DFT results

Calculations on MnCa2I6 (P-31m, #162) with rVV10 yield a volume of 38.0 Å3/atom.
With r2SCAN, we obtain for Al6NbTi (P4/mmm, #123) a volume of 15.6 Å3/atom.
With r2SCAN, we obtain for Sc3Y5As8 (R-3m, #166) a volume of 23.2 Å3/atom.
Calculations on Ga2NiBa (P21/m, #11) with PBEsol yield a volume of 21.2 Å3/atom.
In the lab, Ag3AuS2 (P4132) shows a volume of 19.13 Å³/atom (diffraction). Calculations on Ag3AuS2 (Ibam) with r2SCAN (remark: doubtful: it relaxed to a cell whose proportions differ from the given one's by over 8%) yield a volume of 19.6 Å3/atom.
Calculations on Pt3S2O2 (P4232, #208) with r2SCAN yield a volume of 16.4 Å3/atom.
Calculations on MnMgRb2F6 (P4/mmm, #123) with mBEEF (remark: not the ground state) yield a volume of 14.6 Å3/atom.
With LDA, we obtain for CoCuS2 (P21/m, #11) a volume of 15.1 Å3/atom.